Simulation summary

When trigonal Cs2PdC2(10-10) surface (space group P-3m1, no. 164) is calculated with DFT (r2SCAN), the surface energy is 0.21 J/m2. When monoclinic V5S8(010) surface (space group C2/m, no. 12) is calculated with DFT (r2SCAN), the surface energy is 0.67 J/m2. We ran r2SCAN+rVV10 on 2H-MoSe2 (space group P6_3/mmc, no. 194) and found that its compression modulus is 50 GPa. Experimentally, it has a bulk modulus of 45.7 GPa. We ran DFT (PBEsol) on rhombohedral Pd3Se2 (space group R32, no. 155) and found that its phonon contribution to the resistivity at T = 300 K along the best-conducting axis is 22.17 μΩ-cm, its resistivity anisotropy ρ_max/ρ_min is 1.03, its phonon-limited electrical resistivity at 77 K from the Ziman formula is 3.70 μΩ-cm, its phonon-limited TCR at 300 K is 0.359 % per K, its Drude transport lifetime τtr at T = 300 K is 18.8 fs and its DFT-PBEsol intraband plasma frequency is 3.40 eV. When LiAlSnSe4 (space group I-4) (temperature: 300, mass of: Li, mass: 107.9) is calculated with Boltzmann equation in r2SCAN+rVV10, with Li's mass set to 107.9, the relative coherence contribution to the lattice thermal conductivity at 300 K (BTE, r2SCAN, one element's mass changed) is 2.28 %, the relative weight of four-phonon processes in the scattering of heat-conducting phonons at 300 K after changing the mass of one atomic species (r2SCAN Boltzmann transport) is 8.0 %, the phonon MFP at 50% κL accumulation at 300 K from the r2SCAN BTE with the atomic mass of one element modified is 71.0 nm, the BTE-calculated LTC along the a axis at 300 K using r2SCAN with one element assigned a different mass is 2.48 W/m·K, the r2SCAN lattice thermal conductivity κ_lat in the b direction at 300 K from the Boltzmann transport equation with one element's mass altered is 2.48 W/m·K and the lattice thermal conductivity along the c axis at 300 K (BTE, r2SCAN, one element's mass modified) is 3.59 W/m·K. We ran r2SCAN+D4 on trigonal WSeS (space group P-3m1, no. 164) and found that its shear modulus G is 38 GPa and its Young's modulus of elasticity is 93 GPa. We ran DFT (r2SCAN) on orthorhombic Cu3In (space group Pmmn, no. 59) and found that its net spin moment is 0.00 Bohr magnetons per atom. We ran DFT (PBEsol) on the (20-1) surface of Bi5Cu4S10 (space group C2/m) and found that its workfunction is 5.10 eV. We ran DFT (r2SCAN) on tetragonal HoSc4Mg5 (space group P4/mmm, no. 123) and found that its volume is 24.0 A^3/atom. We ran r2SCAN+rVV10 on monoclinic Hg2AsI2 (space group P2_1/c, no. 14) (no spin) and found that its heat of formation is -0.21 eV/atom. We ran DFT (r2SCAN) on monoclinic Ac3Cu2Si4 (space group C2/m, no. 12) and found that its ρ_calc is 7.27 g cm⁻³, its formation energy ΔEcp relative to the most competing phases is -9 meV/atom, its atomisation energy per atom is 4.79 eV/atom and its electronic density of states at the Fermi level N(EF) is 0.45 per eV per atom. We ran r2SCAN's bands fitted to HSE06's (with spin-orbit coupling) on K2Te3 (space group Pnma) (temperature: 600, bands: hse06, doping: 19) and found that its Eg used (HSE06+SOC, < 0 for band overlap) is 1.22 eV. We ran DFT (r2SCAN) on langasite-type Ca3Ga3TaSi2O14 and found that its volume is 12.3 A^3/atom. When it is measured, the volume is 12.34 Å³/atom (293 K, diffraction). When Na2ZnSe2 (space group Ibam) is calculated with strained cells' levels (r2SCAN, without spin-orbit coupling), the hole deformation potential Ξh is 0.6 eV. When monoclinic Mn3Cr(PO4)4 (space group Pm, no. 6) is calculated with r2SCAN+U, the theoretical minimum direct band gap is 1.32 eV. When hexagonal BaErCd4 (space group P6/mmm, no. 191) is calculated with DFT (r2SCAN) (remark: 4f levels left out), the theoretical energy gap is 0.00 eV.